Calculations on trigonal lead metaantimonate in P-31m, No. 162 with DFT-HSE06 yield an atomic volume of 14.8 Å3/atom. When PbSb2O6 (P-31m) is measured, the volume is 14.54 Å³/atom (diffraction).
Calculations on tetragonal PrScOS2 in P4/nmm, No. 129 with MACE-MPA-0 (machine-learned potential) yield an atomic volume of 20.1 Å3/atom.
Calculations on rhombohedral ordered Cd0.5Hg0.5S0.25Te0.75 in R3m, No. 160 with SevenNet-l3i5 (machine-learned potential) yield an atomic volume of 34.1 Å3/atom.
With DFT-r2SCAN, we obtain for trigonal CoPt2Ni9 in P-3m1, No. 164 (-0.5% biaxial strain in the (0001) plane) an atomic volume of 11.5 Å3/atom.
With DFT-PBEsol, we obtain for LaHgSbS in R-3m (-3.6% biaxial strain in the (0001) plane) an atomic volume of 26.7 Å3/atom.
With rMS-RPBEl, we obtain for beta-Cr2N in P-31m (-0.8% uniaxial strain along [0001]) an atomic volume of 9.6 Å3/atom. Measurements on unstrained Cr2N (P-31m) find a volume of 9.97 Å³/atom (diffraction).
Calculations on C26H12Br4GaS14 in P21/m with r2SCAN+D3(BJ) yield an atomic volume of 15.8 Å3/atom. Experimentally, it has a volume of 16.26 Å³/atom (298 K, diffraction).
With EAM (force field), we obtain for hexagonal Fe2Ni7 in P-62m, No. 189 (-2.4% biaxial strain in the (10-10) plane) an atomic volume of 10.6 Å3/atom.
With rigid-ion Morse (force field), we obtain for ZrO2 in Pnma an atomic volume of 22.1 Å3/atom. When ZrO2 (P21/c) is measured, the volume is 11.72 Å³/atom (diffraction).
With DFT-PBEsol, we obtain for MgZr2Mo in P4/mmm an atomic volume of 19.9 Å3/atom.
Calculations on orthorhombic Sc4P3S in Cmmm, No. 65 with HISS yield an atomic volume of 18.3 Å3/atom.
Calculations on monoclinic Ga2Se3S2 in Cm, No. 8 with DFT-HSE06 yield an atomic volume of 24.4 Å3/atom.
With DFT-PBEsol, we obtain for beta-BFO (remark: not the ground state; doubtful) an atomic volume of 11.4 Å3/atom. Measurements on BiFeO3 (R3c) find a volume of 12.48 Å³/atom (diffraction).
With rigid-ion Morse (force field), we obtain for α-PbO2-type stannic oxide in Pbcn, No. 60 an atomic volume of 11.8 Å3/atom. Experimentally, SnO2 (P42/mnm) has a volume of 11.92 Å³/atom (diffraction).
Calculations on hexagonal Rb2KAs in P63/mmc, No. 194 (-0.5% biaxial strain in the (0001) plane) with MACE-MPA-0 (machine-learned potential) yield an atomic volume of 41.1 Å3/atom.
With MACE-MPA-0 (machine-learned potential), we obtain for orthorhombic GaAlO3 in Pnma, No. 62 an atomic volume of 9.1 Å3/atom.